When half-Heusler TiPtSn (F-43m, #216) is calculated with MACE-MPA-0 (a learned potential that was trained on PBE), at its own relaxed structure and not DFT's, the volume is 20.1 Å^3/atom. In experiments on TiPtSn (F-43m), the volume is 19.48 Å³/atom (diffraction). We ran vdW-DF-cx on cubic Laves phase SmRh2 and found that its volume is 17.6 Å^3/atom. In the lab, SmRh2 (Fd-3m) shows a volume of 17.86 Å³/atom (diffraction). We ran vdW-DF3-opt2 on CdCl2-type CoCl2 (R-3m) and found that its volume is 19.8 Å^3/atom. In the lab, CoCl2 (R-3m) shows a volume of 21.09 Å³/atom (diffraction). When spinel CoCr2O4 (Fd-3m) is calculated with PBE+U, the volume is 10.7 Å^3/atom. In the lab, it shows a volume of 10.34 Å³/atom (diffraction). When cubic Na2WO4 is calculated with r2SCAN+D3, the volume is 13.2 Å^3/atom. Experiment gives Na2WO4 (Fd-3m) a volume of 13.59 Å³/atom (298 K, diffraction). We ran B3LYP on AlVTe2O8 (P21/c, #14) and found that its volume is 14.3 Å^3/atom. Experimentally, it has a volume of 13.05 Å³/atom (298 K, diffraction). We ran PET-OMat (a learned potential that was trained on PBE), at its own relaxed structure and not DFT's on AlSb (F-43m) and found that its volume is 30.2 Å^3/atom. Experimentally, it has a volume of 28.86 Å³/atom (diffraction). When TeI4 (I41/amd, #141) is calculated with DFT (PBEsol), the volume is 41.2 Å^3/atom.